First-principles data

Formula, Symmetry, System, Theory, Remark, Result, experimental value
Mn₁₂Dy₂P₇, P6̄, -, r²SCAN+rVV10, -, calculated density 6.82 g/cc; formation energy with respect to competing phases -13 meV/atom; density of states at the Fermi level 0.54 per eV per atom, -
sulvanite Cu3NbTe4, P-43m, (100) surface, the study of adsorption in HSE06+D4 (starting from r²SCAN+rVV10's structures), -, O adsorption energy (HSE06+D4) 1.43 eV; S adsorption energy (HSE06+D4) 0.36 eV; difference in adsorption energies ΔE_ads(O) − ΔE_ads(S) from D4-corrected HSE06 1.064 eV, -
Fe4O5, Cmcm, -, r2SCAN, -, calculated density 5.73 g/cc; formation energy with respect to competing phases 90 meV/atom; E_coh per atom 5.16 eV per atom; density of states at the Fermi level 0.23 per eV per atom, -
Cd₅Ag₄Ba₂, Fmmm, -, r2SCAN, -, calculated density 7.38 g/cc; formation energy with respect to competing phases 22 meV/atom; E_coh per atom 2.14 eV per atom; density of states at the Fermi level 0.56 per eV per atom, -
barium indate (Ba₂In₂O₅), Ima2, point defect V_Ba[0], r2SCAN, unsure, net moment change per monovacancy (ΔM_vac) 0.00 μB, -
AlAuTi₂, P4/mmm, (211) facet, r2SCAN, -, surface formation energy 1.92 J m⁻², -
Hg₇RuAs₁₆, P1, -, r²SCAN+rVV10, -, magnetization M 0.00 μ_B/atom, -
MoNb₈Lu₇C₁₆, P1̄, -, r2SCAN, -, calculated density 9.55 g/cc; formation energy with respect to competing phases 16 meV/atom; E_coh per atom 7.17 eV per atom; density of states at the Fermi level 0.23 per eV per atom, -
Sc3Cu, Pnma, -, r²SCAN+rVV10, -, calculated density 3.98 g/cc; formation energy with respect to competing phases 20 meV/atom; E_coh per atom 4.32 eV per atom; density of states at the Fermi level 0.37 per eV per atom, -
Ni₂MgO₃, Immm, (103) facet, r²SCAN+U, -, ionisation energy 5.10 eV, -
In₂ZnGeN₄, I4̄2m, point defect Niᵢ, r2SCAN, -, partial atomic volume of a single added Ni atom 15.7 Å^3; Δμ_tot of the cell upon incorporation of a single Ni atom 0.00 μB, -
ordered In₀.₅Ga₁.₅O₃, Cm, -, HSE06, -, calculated minimum direct band gap 3.57 eV; calculated electronic band gap E_g with SOC included 3.31 eV, "In0.5Ga1.5O3 (alloy, monoclinic beta-Ga2O3 type (dominant), C2/m): band gap = 4.55 eV (film)"
BiAu₃N₂₀O₅₆, P1̄, (11̄0) facet, r²SCAN+rVV10, -, surface formation energy 0.26 J m⁻², -
SrNiSn3, I4mm, -, r2SCAN, -, magnetization M 0.00 μ_B/atom, -
matlockite-type barium fluoroiodide, -, -, EOM-CCSD, -, average optical absorption energy of the F center from EOM-CCSD 2.72 eV; lowest F-center absorption energy (EOM-CCSD) 2.66 eV; EOM-CCSD splitting of the F-centre absorption band 0.16 eV, -
KHC₅O₄S₂, P2₁/c, point defect V_K[0], r2SCAN, -, net moment change per monovacancy (ΔM_vac) 0.94 μB, -
MnRuAs2, Pmn21, "neutral Mn vacancy, Mn-rich", r2SCAN, -, E_form 1.19 eV, -
Ni₅S₈, F4̄3m, "(211) facet, treated as non-magnetic", r²SCAN+rVV10, -, surface formation energy 0.80 J m⁻², -
Ag6MgF12, R-3, -, r²SCAN+rVV10, -, magnetization M 0.21 μ_B/atom, -
RhPb₁₅Te₂₄, P1, -, r²SCAN+rVV10, -, formation energy -0.29 eV per atom, -
InGeTe₃, P3̄1m, -, HSE06, -, calculated minimum direct band gap 1.30 eV; calculated electronic band gap E_g with SOC included 0.77 eV, -
ZnLaSbO, P4/nmm, -, r²SCAN+rVV10, -, elongation of the equilibrium crystal shape 1; flatness of the equilibrium crystal shape 1.217; average surface energy γ_avg of the Wulff particle 0.73 J m⁻²; formation energy ΔE_f for a 5 nm crystallite -1.830 eV per atom; sphericity of the equilibrium crystal shape 0.87, -
CdCuAgSiSe₄, I4̄, -, r²SCAN+rVV10, -, volume 23.6 Å³/atom, -
Ga₂Mg₂SrN₄, P4/m, "point defect V_Ga[0], Ga-rich growth conditions", r2SCAN, -, E_form 6.15 eV, -
Sc₆N₅H, C2/m, -, r2SCAN, -, bulk modulus K 177 GPa, -
Hf₅Si₄, P4₁2₁2, (100) facet, r2SCAN, -, work function Φ 4.13 eV, -
wurtz-stannite MgCu₂SiS₄, -, -, "a calculation of effective masses (r²SCAN on HSE06+D3's structure, without spin-orbit coupling)", -, energy separation between the CBM and the opposite-spin conduction band edge 0.00 eV; CB to CB+1 separation ΔE at the CBM k-point 0.43 eV; smallest energy separation to the next band among states near the valence band maximum 0.10 eV; hole effective mass in the lightest direction 0.62 m₀; maximum eigenvalue of the hole effective-mass tensor 3.83 m₀; depth of the highest opposite-spin valence state below the valence band maximum 0.00 eV, -
Ba3MgIr2O9, P63/mmc, "neutral O vacancy, O-rich", r2SCAN, -, E_form 3.14 eV, -
AlFe₃Mn₄, Immm, (114) facet, r2SCAN, -, surface formation energy 1.99 J m⁻², -
WZr₁₅O₃₂, P1, -, r2SCAN, -, bulk modulus K 229 GPa, -
Hg₂CuBSe₄, I4̄, -, r²SCAN+rVV10, -, proportion of the equilibrium crystal habit covered by {001} faces 0.0 %, -
Mo₁₂Gd₇LaO₄₈, Cm, -, r2SCAN, -, formation energy -2.69 eV per atom, -